PW91 predicts that Ti2CrN3 (space group C2/c) (remark: doubtful: it includes the strain energy of another functional's geometry) has an energy relative to the C2/m order of -0.989 meV/atom.
Experiment gives BaPbO3 (C2/m) a volume of 15.47 Å³/atom (diffraction). GGA-PBE predicts that tetragonal perovskite BaPbO3 has a volume of 16.9 Å³/atom.